DFT results

InSn3 [P63/mmc] by WC => average volume per atom 26.9 Å³/atom
BaYSe2F [P4/mmm], lanthanum replacing yttrium (LaY), 1-in-8 replacement by DD-RSH-CAM => calculated maximum bandgap in the neighbourhood of the Fermi energy 2.932 eV, calculated gap between the highest occupied and lowest unoccupied levels 2.932 eV
RbICl [P-1] by DFT-r2SCAN => a-axis length 4.624 Å, length of lattice vector b 4.648 Å, c 11.81 Å, mass density 3.312 g/cm^3, average nearest-neighbor distance 3.040 Å, min. internuclear distance 2.769 Å
TaVSi [P-62m] by PBEsol+DMFT => largest screened d-shell local moment in the paramagnetic phase 0.540 Bohr magnetons, largest instantaneous d-shell magnetic moment 1.912 Bohr magnetons
Zn2SiO4-II, chromium replacing zinc (CrZn), 1-in-12 replacement by DFT-HSE06 => a-axis length 7.073 Å, c 6.441 Å, average distance from the dopant site to its 4 nearest neighbors 2.026 Å, change in average atomic volume 0.747 %
TiV3In2C2 [P3m1], neutral vanadium vacancy (Vac_V) (site 1 of 3), 32-atom host supercell, chemical potentials taken from the elemental phases by PET-MAD-S 1.6 (machine-learned potential) => ΔE_f 2.88 eV
WZ GaAs, nickel replacing gallium (NiGa), 1-in-18 replacement by r2SCAN+rVV10 (remark: doubtful: the moment doesn't fit the electron count, so bands are partly filled on this k-mesh) => total magnetization of the cell 1.501 Bohr magnetons, maximum site-projected spin moment 0.910 Bohr magnetons
CaScSe2 [P4/nmm], (100) surface, 6.0 Å film by r2SCAN+rVV10 => calculated band gap 0.00 eV
CaAg2SnGe [Cmcm] by PET-OMat-S (machine-learned potential) => isotropic aggregate V_S 1.582 km/s, θ_D^el 186.1 K
SiTe2 [P2_1/c] by rVV10 => calculated smallest valence-to-conduction band gap at the same k-point 0.854 eV
ordered AlP0.8Sb0.2 [Cm], neutral phosphorus vacancy (VP) (site 3 of 4), 50-atom supercell by DFT-r2SCAN (remark: doubtful: two programs disagree under PBEsol) => total magnetization of the cell 1 Bohr magnetons
ZrPtSe2Te2 [P-3m1], neutral platinum vacancy (VPt), 24-atom supercell by r2SCAN+rVV10 => electronic DOS in a window of about ±0.4 eV centered on the Fermi energy 0.344 states/eV per atom
Ga2SSeTe [Cc] by MACE-MPA-0+D3(BJ) (machine-learned potential) => formation enthalpy -0.54 eV atom⁻¹
WSSe [Pmma] by HSE06+D3(BJ) => calculated maximum bandgap in the neighbourhood of the Fermi energy 1.416 eV, calculated gap between the highest occupied and lowest unoccupied levels 1.416 eV; vs observed: WSSe (P3m1): optical gap = 1.84 eV (film, 1 layer, photoluminescence band centre)
Co2Pt3Ni4 [C2/m], neutral cobalt-on-platinum antisite (CoPt) (next to 4 Co, 6 Ni and 2 Pt), 36-atom supercell by DFT-PBEsol => mean radial shift ⟨Δr⟩ of the defect's first neighbours (negative if inward) -0.052 Å, greatest distance moved by any host atom 0.064 Å
Ca2Ag4ZnAl3 [P-4m2], lead replacing silver (PbAg) (site 3 of 3), 1-in-16 replacement by DFT-HSE06 => substitutional energy -0.15 eV
La2Ga2Sn [P4/mbm], aluminum replacing gallium (AlGa), 1-in-12 replacement by DFT-PBEsol => electronic DOS in a window of about ±0.4 eV centered on the Fermi energy 0.624 states/eV per atom
Mg4CdZn3O8 [P3m1], neutral Zn-on-Mg antisite (site 4 of 4), 48-atom cell by DFT-HSE06 => calculated maximum bandgap in the neighbourhood of the Fermi energy 2.255 eV, calculated gap between the highest occupied and lowest unoccupied levels 2.255 eV
ordered PbSe0.5Te0.5 [Pmn2_1], (1 0 0) surface, 11.1 Å slab by DFT (LDA) (remark: doubtful: it includes the strain energy of another functional's geometry) => surface energy σ 0.45 J m-2
Y4CSeS2 [P2/m], iodine replacing sulfur (IS) (site 2 of 2), 1-in-8 replacement by optPBE-vdW => electronic DOS in a window of about ±0.4 eV centered on the Fermi energy 0.313 states/eV per atom
ZnSb2 [P4_32_12], (1 0 0) surface, 8.9 Å slab by HSE12s (remark: doubtful: it includes the strain energy of another functional's geometry) => surface energy σ 0.49 J m-2
SrCuTeF [P4/nmm] by r2SCAN+D3(BJ) => calculated maximum bandgap in the neighbourhood of the Fermi energy 1.823 eV, calculated gap between the highest occupied and lowest unoccupied levels 1.823 eV
Sc5GeTe5 [C2/m], (1 0 0) surface, 6.0 Å slab by HISS (remark: doubtful: it includes the strain energy of another functional's geometry) => surface energy σ 1.06 J m-2
Cr4Al [I4/m] by DFT-PBEsol => average volume per atom 11.7 Å³/atom